Simulation summary

Co in Fm-3m by PBEsol → density of electronic states g(E) within roughly 0.2 eV on either side of the Fermi level 1.129 states/eV per atom, Fermi velocity averaged over the Fermi surface 3.798 10⁵ m/s, spin polarisation of the electronic states near the Fermi level -73.58 %, Hill-averaged shear modulus GH 117.7 GPa, modulus of elasticity (Hill average) 305.4 GPa, second-order elastic constant C11 349.0 GPa; vs experimental value: Young's modulus 199.7 GPa (β (fcc), 298 K), C11 225 GPa (298 K); Co (P63/mmc): shear modulus 76.5 GPa